cubic BaZrO3, under 5 GPa by BLYP -> volume 15.1 Å³ per atom [measured: BaZrO3 (Pm-3m) at ambient pressure: volume = 14.73 Å³/atom (diffraction)]
Fe4N (#221) by PET-OMat-S (machine-learned potential) -> bulk modulus 126 GPa [measured: bulk modulus = 155 GPa (high-pressure X-ray diffraction at room temperature)]
VWN2 (#164) by GGA-PBE -> lowest optical phonon at the zone centre (negative if imaginary) 201.8 cm⁻¹
ordered Ba0.5Ca0.5Zr0.5Ti0.5O3 (#216) by GGA-PBEsol -> mean electron mass 0.58 electron masses
In2Al3As5 (C2), +2% biaxial strain in the (001) plane, other dimensions held by HSE06@PBE -> computed smallest direct gap 1.124 eV
zinc-blende Si0.5Ge0.5 by GFN1-xTB (tight binding) -> volume 23.1 Å³ per atom
Cr2CN (#187) by revPBE -> density of states within about 0.2 eV of the Fermi level 0.460 states/eV per atom
PdPtF6 (#148) by PET-OMat-S (machine-learned potential) -> volume 13.9 Å³ per atom [measured: volume = 13.11 Å³/atom (diffraction)]
Pd3TeSe5 (P31m) by rSCAN -> density of states within about 0.2 eV of the Fermi level 0.380 states/eV per atom
Ti3VO8 (P-4m2), at 2.5 GPa by PET-OMat-S (machine-learned potential) -> volume 11.5 Å³ per atom
Zn2Pb (#227) by PET-OMat-S (machine-learned potential) (remark: without LO-TO splitting) -> top optical phonon 158 cm⁻¹
ordered W0.25Mo0.75Te2 (#25), under uniaxial strain of +0.5% in the [100] direction by rev-vdW-DF2 -> energy relative to the unstrained cell 0.210 meV/atom, uniaxial stress, positive in tension 0.578 GPa